Task: estimate the LDA result for Bi2 Fe1 O6 Sc1 in No. 146 (2/2 SL).
Answer: maximum spin magnetic moment on a single atom 4.085 Bohr magnetons

Q: What does PBE give for Mo1 Ti1 V1 in No. 74?
A: The density of states N(E) averaged over approximately EF ± 0.4 eV is 0.991 states/eV per atom.

Q: What does PBE give for a 2D form of Se1 Te1 V1 (180°-twisted bilayer with Se in the hollow position)?
A: The maximum spin magnetic moment on a single atom is 0.859 Bohr magnetons.

Q: What does HSEsol give for Pd2AsPBr2 in P21?
A: The calculated band gap is 0.37 eV.

Q: What does rev-vdW-DF2 give for a 2D form of Bi1 Sb1 Se3 (bilayer, 180° twist, Se above subsurface Se) (remark: doubtful)?
A: The ionization potential is 5.60 eV.

Q: What does r²SCAN+D3(BJ) give for hafnium tetrachloride (HfCl4) in No. 13 (remark: doubtful)?
A: The cell volume per atom is 26.8 Å^3/atom.
In experiments on it, the volume is 27.35 Å³/atom (diffraction).

Task: estimate the PET-OMAD-S (machine-learned potential) result for Al4 As4 Ga1 In1 P2 in No. 25 (1/1 SL).
Answer: Debye temperature ΘD from the average sound velocity 349.0 K

Q: What does PBE give for Nb1 Si2 Zr1 in No. 71?
A: The cell volume per atom is 17.0 Å^3/atom.

Task: estimate the LDA result for a 2D form of vanadium disulfide (VS2) (180°-twisted bilayer with S in the hollow position).
Answer: density of states N(E) averaged over approximately EF ± 0.2 eV 0.948 states/eV per atom, spin polarization ratio near the Fermi energy -3.29 % and maximum spin magnetic moment on a single atom 0.090 Bohr magnetons

Q: What does PBEsol give for Al2 As3 Ga1 In1 Sb1 in No. 4 (2/2 SL)?
A: The formation energy from the elements is -0.26 eV per atom.

Q: What does HSE06 give for siderite (iron carbonate)?
A: The magnetic moment per atom is 0.80 μB/atom.

Task: estimate the SevenNet-0 (machine-learned potential) result for Fe2 Mn1 Ni1 in No. 47.
Answer: K0 149 GPa

Task: estimate the r²SCAN+rVV10 result for a sheet of Zn2AsBr (remark: doubtful).
Answer: conduction band minimum below the vacuum level 3.97 eV

Q: What does r2SCAN give for As1 Co1 Pd1 Sb1 in No. 25?
A: The cell volume per atom is 17.0 Å^3/atom.

Task: estimate the LDA result for a 2D form of tin disulfide (SnS2) (bilayer, parallel stacking, S over Sn).
Answer: conduction band minimum below the vacuum level 5.76 eV

Q: What does HSE06@PBE give for Au2 K1 Na1 O2 Rb4 in No. 123 (1/1 SL)?
A: The calculated band gap is 1.72 eV.

Task: estimate the PBE result for InGaAl2N4 in I-4 (3 + 3 superlattice).
Answer: mass per unit volume 5.048 g/cm^3, mean NN distance 1.950 Å, cell length a 4.606 Å, lattice constant c 27.40 Å, mean nearest-neighbour (NN) distance of gallium for a coordination number of 4 2.000 Å and mean nearest-neighbour (NN) distance of indium for a coordination number of 4 2.151 Å

Task: estimate the LDA result for a 2D form of Ge1 Sb1 Sc1 Se4 (remark: doubtful).
Answer: conduction band minimum below the vacuum level 5.12 eV

Q: What does MACE-MPA-0+D3(BJ) (machine-learned potential) give for In3Ga3P5As in Cm (1 + 1 superlattice)?
A: The aggregate shear-wave velocity VS is 2.711 km s⁻¹ and the Debye temperature ΘD from the average sound velocity is 314.7 K.

Task: estimate the PET-OMat-S (machine-learned potential) result for FeCoPtNi in Pmmm.
Answer: formation energy from the elements -0.15 eV per atom

Task: estimate the PBE+D3(BJ) result for a sheet of InGaTe2.
Answer: cell length a 4.187 Å, mean NN distance 2.697 Å and out-of-plane distance between the outermost atoms 5.336 Å

Task: estimate the SevenNet-0+D3(BJ) (machine-learned potential) result for a 2D form of As1 Sb1 Se2 Te1 (two monolayers in the same orientation, selenium above selenium).
Answer: interlayer binding energy of the bilayer 0.247 J/m^2

Q: What does PBEsol give for half-Heusler HfPdSn in No. 216?
A: The CBM effective mass is 0.49 m0.

Task: estimate the HSE03 result for a 2D form of Bi1 Sb1 Se1 Te2 (180°-twisted bilayer, Te-on-Se stacking).
Answer: calculated band gap 0.75 eV

Q: What does PBE give for a 2D form of Bi2 Se1 Te2 (bilayer, parallel stacking, Te over Se) (remark: doubtful)?
A: The ionization potential is 5.76 eV.

Task: estimate the PBEsol result for Co2PdPtNi2 in P3m1 (2 + 2 superlattice).
Answer: density of states N(E) averaged over approximately EF ± 0.4 eV 1.193 states/eV per atom, spin polarization ratio near the Fermi energy -64.86 % and maximum spin magnetic moment on a single atom 1.853 Bohr magnetons

Task: estimate the LDA result for a 2D form of Bi2 Ge1 Te4 (remark: doubtful).
Answer: conduction band minimum below the vacuum level 4.36 eV

Q: What does PBEsol give for Al2 As1 Ga2 P2 Sb1 in No. 81 (2/2 SL)?
A: The formation energy from the elements is -0.34 eV per atom.

Task: estimate the r2SCAN result for Ag2Se in Fm-3m.
Answer: mass per unit volume 7.494 g/cm^3, mean NN distance 2.768 Å, cell length a 6.392 Å and mean nearest-neighbour (NN) distance of silver for a coordination number of 4 2.768 Å
Experimentally, Ag2Se (α, orthorhombic, P212121) has a density of 8.25 g/cm³ (pycnometric).

Task: estimate the LDA result for a sheet of TaSe2 (two layers, turned 180°, Se over Se).
Answer: WF 5.67 eV

Q: What does r²SCAN+D3(BJ) give for a sheet of IrO2?
A: The density of states N(E) averaged over approximately EF ± 0.2 eV is 0.842 states/eV per atom.

Task: estimate the r2SCAN result for Mo1 Ta1 Zr1 in No. 67 (2/2 SL) (remark: doubtful: it includes the strain energy of another functional's geometry).
Answer: formation energy from the elements 0.06 eV per atom